Rb4OSe [P4/mmm] by DFT-PBEsol → conduction-band effective mass 0.32 m0
Pt2SSe [P-4m2], -3% uniaxial strain along [110], other dimensions held by PET-OMAD-S (machine-learned potential) → lowest zone-center optical phonon frequency (negative if imaginary) 96.81 cm^-1
YScCS [P-3m1] by DFT-r2SCAN → mean atomic volume 17.3 Å^3/atom
orthorhombic CrB by DFT-HSE06 → mean atomic volume 8.0 Å^3/atom [experiment: volume = 8.55 Å³/atom (diffraction)]